{"compound": "NiAg5In4", "space_group": "C2/m", "system": "+2.4% biaxial strain in the (001) plane", "method": "rMS-RPBEl", "calculated energy band gap [eV]": 0.00}
{"compound": "Sn3TiS4Se4", "space_group": "P2/m", "method": "rev-vdW-DF2", "volume [Å³/atom]": 23.7}
{"compound": "MoIr3", "space_group": "P63/mmc", "system": "-1% biaxial strain in the (0001) plane", "measured": "unstrained MoIr3 (P63/mmc): volume 14.29 Å³/atom (diffraction)", "method": "PBEsol", "volume [Å³/atom]": 14.0}
{"compound": "Mo3Ru3Ga2", "space_group": "R3m", "method": "r²SCAN+SOC", "volume [Å³/atom]": 14.4}
{"compound": "NiMo2Si2", "space_group": "C2/m", "method": "PET-OMat-S (machine-learned potential)", "lowest zone-center optical phonon frequency (negative if imaginary) [cm-1]": 130.2}
{"compound": "MnCoHfSi2", "space_group": "I-4m2", "method": "r2SCAN", "K0 [GPa]": 199}
{"compound": "Ag2CuPS4", "space_group": "Ama2", "method": "r2SCAN", "remark": "doubtful", "harmonic average of the effective mass of holes over crystal directions [m0]": 0.756}
{"compound": "C18H10F2N2", "space_group": "P21/c", "method": "HSE06+D3", "remark": "doubtful", "average electron effective mass [m0]": 2.60}
{"compound": "purple plague (AuAl2)", "system": "(111) biaxial strain, ε = +1%", "method": "HSE06", "electronic density of states near the Fermi level (within about 0.2 eV) [states/eV per atom]": 0.260, "average band velocity magnitude at EF [10⁵ m/s]": 12.67}
{"compound": "BaGa2Al2O7", "space_group": "R32", "method": "LAK", "average electron effective mass [m0]": 0.47}
{"compound": "BeCdSnO4", "space_group": "I-4", "method": "PBEsol", "formation enthalpy [eV/atom]": -1.74}
{"compound": "CuCPS", "space_group": "Pm", "method": "r2SCAN", "calculated energy band gap [eV]": 0.44}
{"compound": "Cd7Cu", "space_group": "Fmmm", "system": "same cell size and shape as Ag7Cu", "method": "PBEsol", "electronic density of states near the Fermi level (within about 0.2 eV) [states/eV per atom]": 0.316}
{"compound": "Mn2VS4", "space_group": "C2/m", "method": "TM", "electronic density of states near the Fermi level (within about 0.2 eV) [states/eV per atom]": 0.606, "spin polarization around the Fermi energy [%]": -32.24, "largest on-site spin moment [μ_B]": 2.194}
{"compound": "C8H16N2O8S2", "space_group": "P-1", "method": "r²SCAN+D3(BJ)", "remark": "doubtful", "harmonic average of the effective mass of holes over crystal directions [m0]": 6.730}
{"compound": "AuMgBi", "space_group": "P3m1", "method": "OFR2", "volume [Å³/atom]": 23.3}
{"compound": "Ni3In", "space_group": "Pm-3m", "method": "OFR2", "net magnetic moment μ [μB/atom]": 0.19}
{"compound": "La2CdZnBi2O2", "space_group": "P-4m2", "method": "HSE06", "volume [Å³/atom]": 23.2}
{"compound": "NiPSiO", "space_group": "Pmc21", "method": "r2SCAN", "formation enthalpy [eV/atom]": -1.03}
{"compound": "Sr5Cd", "space_group": "P4/mmm", "method": "HSE06", "volume [Å³/atom]": 49.0}
{"compound": "WNbSi4C6", "space_group": "P3m1", "method": "r2SCAN", "density ρ [g/cm3]": 5.588, "avg. NN distance rNN [angstrom]": 1.920, "a [angstrom]": 3.126, "unit-cell parameter c [angstrom]": 16.19, "average distance from the Nb site to its 4 nearest neighbors [angstrom]": 2.073}
{"compound": "Sr6Pt2Au", "space_group": "P-31m", "system": "(0001) biaxial strain, ε = -2.4%", "method": "MS-PBEl", "strain energy per atom [meV/atom]": 6.906, "average in-plane stress (tensile positive) [GPa]": -1.133}
{"compound": "SrGdF5", "space_group": "P4/mmm", "method": "r2SCAN", "net magnetic moment μ [μB/atom]": 1.00}
{"compound": "ZnHg2SSe2", "space_group": "P3m1", "system": "at 1.5 GPa", "method": "r2SCAN", "electronic density of states near the Fermi level (within about 0.2 eV) [states/eV per atom]": 0.407}
{"compound": "W5As4", "space_group": "I4/m", "method": "PET-OMAD-S (machine-learned potential)", "volume [Å³/atom]": 16.7}
{"compound": "Hf2ZrSiC4", "space_group": "P3m1", "system": "P3m1 configuration, 10% heteroatomic pairs", "method": "r2SCAN", "E_rel (reference: P3m1 ordering, 20% unlike pairs) [meV/atom]": 0.751}
{"compound": "In5BP5Sb", "space_group": "Pmm2", "method": "r2SCAN", "formation enthalpy [eV/atom]": -0.09}
{"compound": "Pb2SnSiP4", "space_group": "I-4", "method": "PBEsol", "volume [Å³/atom]": 23.8}
{"compound": "KLiSn4Cl10", "space_group": "I422", "method": "r²SCAN+rVV10", "remark": "doubtful: it includes the strain energy of another functional's geometry", "formation enthalpy [eV/atom]": -1.40}
{"compound": "Li2PtBr6", "space_group": "Fm-3m", "method": "HSE06", "calculated energy band gap [eV]": 2.02}
{"compound": "La2Rh4FeAs3", "space_group": "P-4m2", "method": "MACE-MPA-0 (machine-learned potential)", "volume [Å³/atom]": 18.4}
{"compound": "Ag4Sn3Se8", "space_group": "R-3m", "system": "(11-20) biaxial strain, ε = -0.8%", "method": "r2SCAN", "volume [Å³/atom]": 24.8}